Calculated properties

Experimentally, CuWO4 (P-1) has a volume of 11.02 Å³/atom (diffraction).
Q: What does r²SCAN+rVV10 give for triclinic cupric tungstate (P-1)?
A: The average volume per atom is 11 Å^3/atom.